Computed values

Within optB88-vdW, BiBa$_{3}$As$_{4}$ (space group Immm, orthorhombic) (+2.25% uniaxial strain along [001]) is found to have a calculated band gap of 0.0 eV. cesium tetrafluoroaurate (space group P4/mmm, tetragonal) was studied in SG4, where its calculated band gap equals 0.0 eV. Sn$_{2}$Pb$_{4}$Se$_{5}$Te (space group P3m1, trigonal) was studied in HISS, where its calculated band gap equals 0.4 eV. Within BEEF-vdW, Pd$_{7}$Ge$_{4}$ (space group Imm2, orthorhombic) is found to have a calculated band gap of 0.0 eV. Ni$_{5}$AgCo$_{2}$ (space group P2, monoclinic) (+0.75% biaxial strain in the (001) plane) was studied in GGA-PBEsol, where its calculated band gap equals 0.0 eV. Within r²SCAN, Fe4MnAl2 (space group R-3m) (at 2 GPa) is found to have a calculated band gap of 0.0 eV. Co$_{6}$Rh (space group C2/m, monoclinic) (+1% biaxial strain in the (001) plane) was studied in r²SCAN, where its calculated band gap equals 0.0 eV. Cs2WO3 (space group P-62c) was studied in HSE, where its calculated band gap equals 3.5 eV. Within r²SCAN, In$_{4}$NPSb$_{2}$ (space group R3m, rhombohedral) is found to have a calculated band gap of 0.0 eV. ZnIn2 (space group Fm-3m) was studied in HSE, where its calculated band gap equals 0.0 eV. Within GGA-PBEsol, PdNiSi$_{2}$ (space group Pmc2$_{1}$, orthorhombic) is found to have a calculated band gap of 0.0 eV. Within GGA-PBEsol, Pb2Zn2SeTe3 (space group P3m1) is found to have a calculated band gap of 0.5 eV. SnPt2S4Se2 (space group P3m1) (+0.75% biaxial strain in the (0001) plane) was studied in HSE06+D3, where its calculated band gap equals 1.1 eV. Within HISS, GeZr$_{2}$C$_{2}$Sn (space group I$\bar{4}$m2, tetragonal) is found to have a calculated band gap of 0.0 eV. RbBrCl$_{2}$ (space group R$\bar{3}$m, rhombohedral) (-2% biaxial strain in the (0001) plane) was studied in evGW@r2SCAN, where its calculated band gap equals 6.1 eV. δ-vanadyl phosphate was studied in GW (G0W0 from r2SCAN), where its calculated band gap equals 4.0 eV. SrZnO2 (space group Cmcm) was studied in RS-DDH, where its calculated band gap equals 4.5 eV. Measurements on SrZnO2 (Pnma) find a band gap of 3.95 eV (nanostructure, optical absorption edge). BiInCs$_{2}$Br$_{6}$ (space group Fm$\bar{3}$m, cubic) (-1% biaxial strain in the (001) plane) was studied in GW (G0W0 from r2SCAN), where its calculated band gap equals 1.6 eV. SnPbS$_{2}$ (space group Amm2, orthorhombic) (-1% biaxial strain in the (001) plane) was studied in HSE, where its calculated band gap equals 0.8 eV. In the lab, unstrained SnPbS2 (Pnma) shows an optical gap of 1.05 eV. Y$_{2}$ZnSiN$_{4}$ (space group I$\bar{4}$2m, tetragonal) was studied in r²SCAN, where its calculated band gap equals 1.1 eV. Within HSE, Sr$_{3}$Ga$_{3}$Ge$_{2}$TaO$_{14}$ (space group P321, trigonal) (+1% biaxial strain in the (0001) plane) is found to have a calculated band gap of 5.3 eV. Within HSE03, copper molybdate (space group Cmcm, orthorhombic) (+2.4% uniaxial strain along [100]) is found to have a calculated band gap of 3.1 eV. Hf5C4O (space group R-3m) was studied in HSE12s, where its calculated band gap equals 0.0 eV. Within B1WC, AcCd2BiO6 (space group R3) (R3 order with 71% unlike pairs) is found to have a calculated band gap of 2.1 eV. Within WC, PbLi$_{2}$GeS$_{3}$Se (space group Cm, monoclinic) (Cm order with 50% unlike pairs) is found to have a calculated band gap of 1.9 eV. Within BEEF-vdW, Co$_{4}$Rh (space group I4/m, tetragonal) is found to have a calculated band gap of 0.0 eV. SnPb$_{4}$STe$_{4}$ (space group I4/mmm, tetragonal) was studied in HSE, where its calculated band gap equals 0.7 eV. Within GGA-PBEsol, PtPd$_{2}$W (space group I4/mmm, tetragonal) (+1.5% biaxial strain in the (001) plane) is found to have a calculated band gap of 0.0 eV. Within DD-RSH-CAM, Ca$_{3}$Al$_{3}$Ge$_{2}$NbO$_{14}$ (space group P321, trigonal) is found to have a calculated band gap of 7.4 eV. Within N12-SX, NbScN$_{2}$ (space group P3m1, trigonal) is found to have a calculated band gap of 0.0 eV. Within HISS, Sn$_{4}$CuCo$_{2}$Ni (space group C2/m, monoclinic) (on the lattice of NiAu2CuSn4) is found to have a calculated band gap of 0.0 eV. TaPb$_{2}$ScO$_{6}$ (space group P4/mbm, tetragonal) (-3% uniaxial strain along [100]) was studied in HSE, where its calculated band gap equals 2.9 eV.